First-principles data

crystal; symmetry; system; functional; remark; result; expt.
C; Fd-3m; +1.2% uniaxial strain along [111]; rMGGAC; -; calculated smallest direct gap 5.934 eV; unstrained C (Fd-3m): smallest direct gap = 7.3 eV (ultraviolet reflectance with Kramers-Kronig analysis)
PtRh; Pm-3m; -; HSE06; -; volume 14.6 Å³ per atom; -
AlGaMn; P4_2/mmc; -; HSE06; -; calculated band gap 0.00 eV; -
ordered Rb0.5Cs0.5ZnP; P-3m1; -; r²SCAN; -; electron effective mass 0.40 electron masses; -
Al3CCo8; P422; -; rSCAN; doubtful: it includes the strain energy of another functional's geometry; formation energy 0.18 eV per atom; -
CaS3Sr2; P-3m1; -; r²SCAN; without LO-TO splitting; highest zone-center phonon 293 cm⁻¹; -
gamma-CuTi; P4/nmm; -; r2SCAN+D3(BJ)-ATM; -; "density of states within about 0.2 eV of the Fermi level 0.574 states/eV per atom; mean Fermi velocity 3.980 10⁵ m/s"; -
InGaAlN3; Pmm2; -; r²SCAN; -; "density 5.704 g/cm³; mean distance to the nearest neighbour 1.946 Å; lattice constant a 3.251 Å; lattice constant b 9.822 Å; lattice constant c 4.622 Å; mean distance from the N site to its 4 nearest neighbours 2.004 Å"; -
CdMgTe6Zn4; P3m1; -; PBEsol; -; electron effective mass 0.09 electron masses; -
AgSScSe; Cm; under biaxial strain of -3% in the (010) plane; r²SCAN; -; "longest distance from Ag to its first shell of neighbours 2.832 Å; strain normal to the (010) plane 2.406 %"; -
InO8V2Y; I-4; -; r2SCAN+D3(BJ)-ATM; -; hole mass (harmonic mean over directions) 2.354 m_e; -
Hf2GaN; P63/mmc; -; HSE06; -; lowest optical phonon at the zone centre (negative if imaginary) 59.56 cm⁻¹; -
ordered Hf0.5Zr1.5Zn; P4mm; -; PBEsol; -; "elastic constant C33 122.1 GPa; elastic constant C44 73.49 GPa; Poisson's ratio (Hill average) 0.348; longitudinal speed of sound in a polycrystal 4.370 km/s; transverse speed of sound in a polycrystal 2.108 km/s; elastic Debye temperature 262.0 K"; -
AgCuGa2Te3S; Cm; +1.5% biaxial strain in the (001) plane; HISS; -; "calculated smallest direct gap 0.894 eV; energy relative to the unstrained cell 2.707 meV/atom; mean in-plane stress, positive in tension 1.091 GPa"; -
2H-CuO2Sc; -; sheared by +3.38% between the [0001] and [11-20] axes; r²SCAN; doubtful: differences from other cells or methods may come from unequal k-meshes, smearings or other settings; "mean lattice thermal conductivity at 300 K 23.38 W/(m K); lattice thermal conductivity across the c axis at 300 K 20.74 W/(m K); lattice thermal conductivity along the c axis at 300 K 28.67 W/(m K); mean lattice thermal conductivity at 300 K with a single isotope of each element 24.03 W/(m K)"; -
ordered ZnSnS1.5Se0.5; Cm; -; N12; -; volume 24.1 Å³ per atom; -
Co4Zn; I4/m; -; PET-OMat-S (machine-learned potential); -; formation energy 0.03 eV per atom; -
AlPdTe4; C2/m; under biaxial strain of -0.8% in the (001) plane; PBEsol; without LO-TO splitting; highest zone-center phonon 283 cm⁻¹; -
Mg2SiGeN4; Pc; -; r2SCAN+D3(BJ); -; "mean electronic relative permittivity 4.341; long-wavelength refractive index (mean over directions) 2.083"; -
NbNi2TiZn2; P-3m1; uniaxial strain ε = +1% along [1-100]; PBEsol; without LO-TO splitting; highest zone-center phonon 319 cm⁻¹; -
Hf2TiN2; C2/m; -; vdW-DF2; -; density of states within about 0.4 eV of the Fermi level 0.534 states/eV per atom; -
rock-salt ScSe; Fm-3m; -; optB88-vdW; -; "density of states within about 0.2 eV of the Fermi level 0.654 states/eV per atom; mean Fermi velocity 6.135 10⁵ m/s"; -
Ga2AlB2Sb5; R3m; -; r²SCAN; -; volume 24.6 Å³ per atom; -
Al2GaIr; Cmcm; -; LDA; -; formation energy -0.54 eV per atom; -